Crystal; Symmetry; Case; Method; Remark; Result; measured
tetragonal YZrGa4; #119; -; r2SCAN; -; "modulus of rigidity 56 GPa; Young's modulus E 138 GPa"; -
tetragonal Lu2Zn4ThO4S5; #119; -; r2SCAN; -; formation energy per atom -2.31 eV per atom; -
rhombohedral Na3TlLa3YSe8; #166; -; r2SCAN+rVV10; -; "density ρ 5.17 g/cm³; energy above the convex hull of competing phases 15 meV per atom; E_coh per atom 4.68 eV per atom"; -
tetragonal HfZr4C4; #87; -; r2SCAN; -; volume 14.5 Å^3/atom; -
CuHfF7; P21; -; r2SCAN+rVV10; -; "modulus of rigidity 59 GPa; Young's modulus E 141 GPa"; -
BeZnSi2As4; P-42c; -; r2SCAN; -; "modulus of rigidity 56 GPa; Young's modulus E 136 GPa"; -
orthorhombic Sc2Ru3Ga(111) slab; #65; -; r2SCAN; -; work function 4.18 eV; -
SnS; P213; -; DD-r2SCANH with spin-orbit coupling; -; calculated VBM–CBM gap 2.27 eV; SnS (orthorhombic layered, Pnma): band gap 1.15 eV (80 K, optical absorption)
monoclinic MgZnGa2Al2Te2Se6; #5; -; the study of doping limits (r2SCAN+rVV10, against HSE06's band edges); -; "lowest Fermi level attainable by p-type doping, referenced to the VBM 1.18 eV; upper limit of the Fermi level under n-type doping, measured down from the CBM 0.94 eV; lower of the two doping limits, each measured into the gap from its band edge 0.94 eV"; -
rhombohedral Sb2F3; #146; -; HSE06; -; "calculated lowest direct bandgap 3.03 eV; calculated Eg^SOC 2.80 eV"; -
BaLa2NiO5; P-421m; -; r2SCAN+U; -; B0 93 GPa; -
BaSc3InO2; P4/nmm; (001) surface; r2SCAN; -; surface formation energy 0.21 J m⁻²; -
orthorhombic La2WO6; #68; -; r2SCAN; -; volume 15.0 Å^3/atom; La2WO6 (Pmn21): volume 15.04 Å³/atom (298 K, diffraction)
rhombohedral Ti5C4Bi; #166; -; r2SCAN; the magnetic order is undecided; net magnetization 0.00 Bohr magnetons per atom; -
cubic cadmium peroxide; #205; -; HSEsol; -; net magnetization 0.00 Bohr magnetons per atom; -
La3Sc2AsS6; Cmc21; -; HSE06; -; calculated VBM–CBM gap 1.33 eV; -
A15 Mo3Os; Pm-3n; (210) surface; r2SCAN; -; work function 4.48 eV; -
yttrium zirconate pyrochlore(211) slab; -; against: GaAs; r2SCAN; a learned potential puts a cut that couldn't be used 0.30 J/m² lower; "ionization potential (semilocal DFT) 5.14 eV; E_vac − E_CBM (semilocal DFT) 1.73 eV"; -
monoclinic Nb2W2O11; #12; -; r2SCAN+rVV10; -; "density ρ 6.23 g/cm³; energy above the convex hull of competing phases 63 meV per atom; E_coh per atom 6.66 eV per atom"; -
monoclinic La9O9(O3)(O2)4; #8; -; r2SCAN; -; calculated lowest direct bandgap 0.52 eV; -
monoclinic Ac2SiO5; #14; -; PBE0; -; calculated VBM–CBM gap 6.24 eV; -
trigonal Ti4Al2ON; #164; -; r2SCAN; -; formation energy per atom -1.44 eV per atom; -
tetragonal W2P; #129; -; LDA; -; "modulus of rigidity 159 GPa; Young's modulus E 400 GPa"; -
orthorhombic Mo2P (dimolybdenum phosphide); #62; -; r2SCAN; -; net magnetization 0.00 Bohr magnetons per atom; -